First-principles data

At the PBEsol level, Ni2Pt2SiGe3 in Pm, #6 (-1% biaxial strain in the (001) plane) shows a volume of 14.2 Å³/atom. Experimentally, Ni (Fm-3m) has a volume of 10.94 Å³/atom (293 K, diffraction). According to LDA, Ni has a volume of 10.0 Å³/atom.